Calculated properties

## tetragonal V-Pd compound V2Pd3 [I4/mmm]
PET-OMat-S (machine-learned potential) results
remark: without LO-TO splitting
highest zone-center phonon: 265 cm⁻¹

## Nb3Ru [Fm-3m], at 5 GPa
HISS results
computed band gap: 0.00 eV

## Cd3HgMn2Te6 [P3m1]
r²SCAN+rVV10 results
remark: not the ground state
volume: 33.6 Å³ per atom

## hexagonal silver(I) cyanide [P6mm]
optB88-vdW results
volume: 17.2 Å³ per atom

## orthorhombic Ru-Ag-Cu compound Ru2AgCu3 [Amm2], at 3 GPa
r²SCAN results
volume: 13.2 Å³ per atom

## trigonal NbTi3Sb2P2 [P3m1]
GGA-PBEsol results
density of states within about 0.2 eV of the Fermi level: 0.414 states/eV per atom

## RbAg2H3 [Immm]
GGA-PBEsol results
remark: without LO-TO splitting
highest zone-center phonon: 1293 cm⁻¹

## SrPdGe3 [Fmm2]
GGA-PBEsol results
density of states within about 0.4 eV of the Fermi level: 0.331 states/eV per atom

## orthorhombic indium germanide In5Ge [Cmmm]
LDA results
density of states within about 0.2 eV of the Fermi level: 0.473 states/eV per atom

## monoclinic calcium magnesium zinc oxide Ca4MgZnO6 [C2/m]
GGA-PBEsol results
formation energy: -2.67 eV per atom

## rhombohedral Hf-Cr-Mn compound Hf2Cr3Mn [R-3m], +3.6% uniaxial strain along [11-20]
PET-OMat-S (machine-learned potential) results
volume: 14.8 Å³ per atom

## cubic calcium scandium ruthenium oxide Ca2ScRuO6 [Fm-3m]
LDA results
remark: not the ground state; doubtful
volume: 11.7 Å³ per atom

## α-divanadium pentoxide [Pmmn]
MACE-MPA-0 (machine-learned potential) results
remark: doubtful: it relaxed to a cell whose proportions differ from the given one's by over 8%
volume: 14.3 Å³ per atom
experimental value: volume = 12.91 Å³/atom (diffraction)

## monoclinic palladium tin telluride PdSnTe4 [C2/m]
vdW-DF2 results
volume: 33.4 Å³ per atom

## Ti3ZnIn2 [P4/mmm]
r²SCAN+SOC results
density of states within about 0.4 eV of the Fermi level: 0.857 states/eV per atom

## WO3 [P4/nmm]
HSE06 results
computed band gap: 1.76 eV
experimental value: WO3 (P21/c): band gap = 2.6 eV (bulk)

## monoclinic LiZrAsO5 [C2/c]
r²SCAN results
remark: without LO-TO splitting
highest zone-center phonon: 927 cm⁻¹

## trigonal Cd-Ga compound Cd3Ga2 [P-3m1], on the lattice of Ag3Ga2
MS-B86bl results
remark: doubtful
density of states within about 0.2 eV of the Fermi level: 0.320 states/eV per atom

## rhombohedral barium calcium selenide Ba4CaSe5 [R-3m]
r²SCAN results
static dielectric constant: 12.4

## orthorhombic Cr-Au compound CrAu5 [Pmmm]
MS0 results
computed band gap: 0.00 eV

## hexagonal potassium metaaluminate [P6_3/mmc]
r²SCAN results
formation energy: -2.60 eV per atom
experimental value: KAlO2 (Pbca): formation enthalpy = -1141 kJ/mol (298 K)

## orthorhombic zirconium molybdenum silicide ZrMoSi [Fmmm]
vdW-DF3-opt2 results
formation energy: -0.51 eV per atom

## orthorhombic Eu-Cu-In compound Eu2Cu2In [Immm]
PET-OMat-S (machine-learned potential) results
lowest optical phonon at the zone centre (negative if imaginary): 77.47 cm⁻¹

## trigonal Mg-La-Au-Zn compound MgLaAu2Zn2 [P-3m1]
SevenNet-0 (machine-learned potential) results
lowest optical phonon at the zone centre (negative if imaginary): 38.15 cm⁻¹

## monoclinic sodium strontium lanthanum selenide NaSr2LaSe4 [P2/m], -1% biaxial strain in the (001) plane
r²SCAN results
lattice constant a: 7.444 Å
lattice constant b: 4.362 Å
lattice constant c: 7.594 Å
density: 4.638 g/cm³
mean distance to the nearest neighbour: 3.029 Å
shortest distance from Se to its first shell of neighbours: 2.989 Å

## tetragonal beryllium silver titanium selenide BeAg2TiSe4 [I-4]
PET-OMat-S (machine-learned potential) results
remark: without LO-TO splitting
highest zone-center phonon: 423 cm⁻¹

## rhombohedral strontium calcium phosphide Sr7CaP4 [R3m]
r²SCAN+SOC results
density of states within about 0.4 eV of the Fermi level: 0.449 states/eV per atom

## MnP-type ZrTe [Pnma]
r²SCAN results
lowest optical phonon at the zone centre (negative if imaginary): 77.52 cm⁻¹

## Mg3Cu2Zn [Cmmm], on the lattice of Mg3Au2Zn
AM05 results
density of states within about 0.2 eV of the Fermi level: 0.311 states/eV per atom

## hexagonal Ti-Ir-In compound Ti3Ir2In3 [P-62m]
SevenNet-l3i5 (machine-learned potential) results
remark: without LO-TO splitting
highest zone-center phonon: 233 cm⁻¹

## K2FeGeTe4 [I-42m]
WC results
remark: doubtful: it includes the strain energy of another functional's geometry
formation energy: -0.39 eV per atom

## orthorhombic Nd-Ni-Ga compound Nd2Ni2Ga [Immm]
LDA+U+SOC results
magnetic moment: 1.23 μB per atom